Calculated properties

According to PBEsol+DMFT, monoclinic MnAuO2 [No. 12] (fixed AgMnO2 cell) has a maximum long-time d-shell magnetic moment in the paramagnetic phase of 3.907 μB and a max. d-shell μ_inst of 3.983 μB.

At the BLYP level, Ni3N [P6322] (+2.4% biaxial strain in the (10-10) plane) shows a density of electronic states g(E) within roughly 0.2 eV on either side of the Fermi level of 0.611 states/eV per atom.

At the r2SCAN+SOC level, monoclinic TaW3N4 [No. 6] shows an average volume per atom of 12 Å^3/atom.

According to r2SCAN+D3(BJ), AgH4MoNO4 [I-4] has a formation energy per atom of -1.0 eV per atom.

According to HISS, monoclinic GaAuMgSe3 [No. 8] has a theoretical smallest direct gap of 1.105 eV.

According to DFT (PBEsol), AgCs2SbCl6 double perovskite has a low-frequency dielectric constant of 13.

In the lab, CdS (P63mc) at ambient pressure shows a volume of 25.12 Å³/atom (diffraction). According to PET-OMat-S (machine-learned potential), wurtzite CdS (under 6 GPa) has an average volume per atom of 24 Å^3/atom.

At the SevenNet-l3i5 (machine-learned potential) level, orthorhombic ordered Ba0.5Sr0.25Ca0.25S [No. 65] shows a VRH shear modulus G of 23.03 GPa, a VRH-averaged elastic modulus E of 59.19 GPa, a Γ-point frequency of the computational cell's topmost phonon branch of 246.8 1/cm, an enthalpy of mixing ΔH_mix from the Cmmm end members Sr3CaS4 and Ba3CaS4 of 41.56 meV atom⁻¹, an isotropic Poisson ratio (VRH) of 0.285 and a polycrystalline longitudinal sound velocity of 4.577 km s⁻¹.

According to M06-SX, Mg2Zn2Se3Te [R3m] has a theoretical bandgap energy of 1.9 eV.

At the DFT (PBEsol) level, cubic PtNiTa6 [No. 200] shows a density of electronic states g(E) within roughly 0.2 eV on either side of the Fermi level of 1.014 states/eV per atom.

At the r2SCAN-L level, monoclinic ordered Sr0.5Ca0.5O2 [No. 5] (under biaxial strain of +1.5% in the (001) plane) shows an average volume per atom of 14 Å^3/atom.

According to GW (G₀W₀@HSE06), rhombohedral Al4BP5 [No. 160] has a theoretical smallest direct gap of 2.261 eV.

At the DFT (PBEsol) level, triclinic ordered PtI1.25Br0.75 [No. 1] (remark: doubtful) shows a low-frequency dielectric constant of 12.

At the HSEsol level, hexagonal RuSi2Al6 [No. 189] shows an average volume per atom of 16 Å^3/atom.

At the PET-MAD-S 1.6 (machine-learned potential) level, cubic PdMgTe [No. 216] shows a bulk modulus B of 76 GPa.

At the hybrid DFT (HSE06) level, rhombohedral SnZnF6 [No. 148] shows a theoretical smallest direct gap of 6.273 eV.

According to vdW-DF-cx, Ag2ZnSnS2Te2 [Fmm2] (remark: doubtful: it includes the strain energy of another functional's geometry) has a formation energy per atom of -0.2 eV per atom.

According to GFN1-xTB (tight binding), orthorhombic CoSi [No. 62] (under uniaxial strain of -0.5% in the [010] direction) (remark: doubtful: it relaxed to a cell whose proportions differ from the given one's by over 8%) has an average volume per atom of 13 Å^3/atom.

At the hybrid DFT (HSE06) level, tetragonal Sn3HfO8 [No. 115] (-1.5% axial strain along [001] at fixed cross-section) shows a theoretical bandgap energy of 4.1 eV.

At the r2SCAN+SOC level, orthorhombic Zn6Pt3CuMg2 [No. 44] shows a formation energy per atom of -0.4 eV per atom.

At the SevenNet-l3i5 (machine-learned potential) level, orthorhombic IrNb5 [No. 65] shows a lowest zone-center optical phonon frequency (negative if imaginary) of 63.06 1/cm.

At the EAM (force field) level, tetragonal Pd3Pt2 [No. 139] shows an elastic modulus C44 of 82.00 GPa, an isotropic Poisson ratio (VRH) of 0.387, a polycrystalline longitudinal sound velocity of 4.581 km s⁻¹, a polycrystalline shear wave velocity of 1.971 km s⁻¹ and a Debye temperature Θ_D from the average sound velocity of 270.6 K.

At the PBEsol+SOC level, tetragonal ordered Zn0.5Mg0.5S [No. 123] shows a formation energy per atom of -1.0 eV per atom.

At the MS-B86bl level, TaW [Cmmm] shows a theoretical bandgap energy of 0.0 eV.